DFT results

| formula | space group | system | functional | remark | result | experiment |
|---|---|---|---|---|---|---|
| La5Nb2O12 | #12 | - | MACE-MPA-0 (machine-learned potential) | - | G_VRH 48.15 GPa; isotropic Young's modulus in the Voigt–Reuss–Hill (VRH) scheme 128.6 GPa; VRH Poisson's ratio 0.335; vL (polycrystal) 5.706 km s⁻¹; transverse wave speed cT in a polycrystalline solid 2.843 km s⁻¹; Debye temperature from elastic constants 379.1 K | - |
| Ca2CuInO3S | P4/nmm | - | M06-SX | - | calculated direct band gap 2.319 eV; median energy of optical transitions 8.079 eV | - |
| RbCrS2O8 | P-3 | - | HSE06 | - | calculated band gap Eg 5.08 eV | - |
| Cd6S2Se3Te | #8 | - | PBE0-1/3 | - | calculated band gap Eg 2.45 eV | - |
| A15 V3Sn | - | - | rev-vdW-DF2 | doubtful: the average over energy may be far from the value at the Fermi level itself, and can even change the other way | DOS near EF (about ±0.2 eV) 1.648 states/eV per atom | - |
| Ag3Sb2 | #72 | - | HSE06 | - | enthalpy of formation 0.11 eV atom⁻¹ | - |
| Po | R-3m | - | LDA | - | DOS near EF (about ±0.2 eV) 0.576 states/eV per atom; average band velocity magnitude at EF 15.74 10⁵ m/s | - |
| TiMnPtTl | F-43m | - | r²SCAN | doubtful | enthalpy of formation -0.20 eV atom⁻¹ | - |
| Ga3Al2N2P3 | #8 | - | PBEsol | - | enthalpy of formation -0.50 eV atom⁻¹ | - |
| Sn2Hg2S3Te | R3m | - | PBEsol | - | enthalpy of formation -0.13 eV atom⁻¹ | - |
| FeCo2Pt4Ni | #10 | - | EAM (force field) | - | bulk elastic modulus 224 GPa | - |
| VTiMoS6 | #156 | - | MS0 | doubtful: it includes the strain energy of another functional's geometry | enthalpy of formation -0.99 eV atom⁻¹ | - |
| Ti2Pt2InSb | #122 | under biaxial strain of +2.4% in the (001) plane | LAK | - | calculated band gap Eg 0.94 eV | - |
| Ba3ZnAs2O | #123 | under 1 GPa | PBEsol | - | mean atomic volume 31.3 Å³ per atom | - |
| NaP3O8 | #12 | -1% axial strain in the [001] direction | optB88-vdW | - | calculated direct band gap 4.961 eV | - |
| post-perovskite MgGeO3 | Cmcm | -1% biaxial strain in the (001) plane | rigid-ion Morse (force field) | - | mean atomic volume 9.3 Å³ per atom | unstrained MgGeO3 (C2/c): volume 10.88 Å³/atom (293 K, diffraction) |
| Ti3TaC3 | #63 | - | mBEEF | - | DOS near EF (about ±0.4 eV) 0.348 states/eV per atom | - |
| BaHgP | #194 | - | RPA@r²SCAN | doubtful: it includes the strain energy of another functional's geometry | enthalpy of formation -0.60 eV atom⁻¹ | - |
| Sr6SnO8 | Fm-3m | - | PBEsol | - | lowest optical-branch frequency at the BZ center (negative for an imaginary mode) 72.49 cm-1; direction-averaged optical dielectric constant 3.652; n_avg (long-wavelength limit, mean over directions) 1.911; birefringence (ne − no) 0.000 | - |
| HfMo2TiO8 | #10 | - | SCAN | - | DOS near EF (about ±0.4 eV) 0.296 states/eV per atom; DOS spin polarization near EF 99.41 %; maximum site-projected spin moment 1.722 Bohr magnetons | - |
| TlInF2 | #38 | - | SCAN | - | calculated direct band gap 1.777 eV | - |
| Mo4Co2NiRu | Pmm2 | - | SevenNet-0 (machine-learned potential) | - | mean atomic volume 13.5 Å³ per atom | - |
| NiSiP2 | P-4m2 | C222 order | RPA@r²SCAN | - | configurational energy (P-4m2 ordering taken as zero) -0.346 meV/atom | - |
| C16H28N2O2Zn | #5 | - | r²SCAN+D3(BJ) | doubtful: the cell isn't fully relaxed | mean atomic volume 8.5 Å³ per atom | volume 8.84 Å³/atom (110 K, diffraction) |